DFT results

[r²SCAN+rVV10] Y3ScSb4 (space group Cmmm): mean atomic volume = 28 Å3/atom
[DFT-r2SCAN] monoclinic CuCaGe₂O₆ (space group #15): mean atomic volume = 12 Å3/atom [experimental value: CuCaGe2O6 (P21/c): volume = 11.70 Å³/atom (100 K, diffraction)]
[DFT-r2SCAN] scheelite gadolinium vanadate: mean atomic volume = 12 Å3/atom [experimental value: GdVO4 (I41/amd): volume = 13.63 Å³/atom (diffraction)]
[r²SCAN+rVV10] Ba2Zn2As3 (space group C2/m): mean atomic volume = 26 Å3/atom
[DFT-r2SCAN] Ti3FePd12 (space group P-6m2): mean atomic volume = 15 Å3/atom
[r²SCAN+rVV10] Ag2Cu2Cl5 (space group P21/m): mean atomic volume = 21 Å3/atom
[DFT-r2SCAN] tetragonal Sn₄Zn₃AgLa₂ (space group #115): mean atomic volume = 24 Å3/atom
[DFT-r2SCAN] tetragonal InAuZrSc (space group #99): mean atomic volume = 21 Å3/atom
[DFT-r2SCAN] orthorhombic Pt₅NiMn₄ (space group #47): mean atomic volume = 14 Å3/atom
[DFT-r2SCAN] Li4Au3F12 (space group Im-3): mean atomic volume = 12 Å3/atom
[DFT-r2SCAN] hexagonal CePH (space group #194): mean atomic volume = 16 Å3/atom
[DFT-r2SCAN] cubic ZnFe₄Ti (space group #216): mean atomic volume = 13 Å3/atom
[DFT-r2SCAN] orthorhombic Ba₇SiN₆ (space group #60): mean atomic volume = 22 Å3/atom
[DFT-r2SCAN] orthorhombic ZnEuGeS₄ (space group #70): mean atomic volume = 23 Å3/atom [experimental value: volume = 23.04 Å³/atom (296 K, diffraction)]
[DFT-r2SCAN] monoclinic Cr₂PdTl₂S₆ (space group #12): mean atomic volume = 22 Å3/atom
[DFT-r2SCAN] La5Sc4 (space group I4/mmm): mean atomic volume = 32 Å3/atom
[DFT-r2SCAN] tetragonal Ti₂BaP₂O (space group #123): mean atomic volume = 19 Å3/atom
[DFT-r2SCAN] hexagonal Ag₃Ca₃Sb₂P (space group #189): mean atomic volume = 23 Å3/atom
[r²SCAN+rVV10] cubic Sr₂P₇I (space group #198): mean atomic volume = 25 Å3/atom
[r²SCAN+rVV10] hexagonal BiAgCa (space group #194): mean atomic volume = 27 Å3/atom
[r²SCAN+rVV10] RbPtUTe3 (space group Cmcm): mean atomic volume = 32 Å3/atom
[r²SCAN+U+rVV10] cubic N₂H₈CrCl₆ (space group #225): mean atomic volume = 13 Å3/atom
[DFT-r2SCAN] orthorhombic Zn₁₆Nb (space group #63): mean atomic volume = 14 Å3/atom
[r²SCAN+rVV10] monoclinic C₁₂H₁₁NO₃ (space group #7): mean atomic volume = 9 Å3/atom
[DFT-r2SCAN] tetragonal Al₅Cr₂Hf (space group #139): mean atomic volume = 16 Å3/atom
[DFT-r2SCAN] monoclinic RhAgLiF₅ (space group #15): mean atomic volume = 13 Å3/atom
[DFT-r2SCAN] monoclinic GdNa₉Si₄S₁₂ (space group #5): mean atomic volume = 22 Å3/atom
[r²SCAN+rVV10] orthorhombic RbN₅ (space group #59): mean atomic volume = 19 Å3/atom
[DFT-r2SCAN] tetragonal ZnRhLa₆ (space group #139): mean atomic volume = 31 Å3/atom
[r²SCAN+rVV10] tetragonal PuFr₂O₅ (space group #123): mean atomic volume = 25 Å3/atom
[DFT-r2SCAN] tetragonal SnPdTi₂ (space group #123): mean atomic volume = 17 Å3/atom
[r²SCAN+rVV10] trigonal ordered Cs₀.₅Li₀.₅InI₄ (space group #147): mean atomic volume = 41 Å3/atom